Computed values

orthorhombic TbCrO₃ | HSE (remark: 4f moments left out) | largest local moment: 2.40 Bohr magnetons | saturation magnetic polarisation Js: 0.00 T | ferromagnetic stabilization energy relative to the lowest competing magnetic order: -30 meV per magnetic atom [experiment: ordered moment = 8.38 μB (for Tb, neutron diffraction)]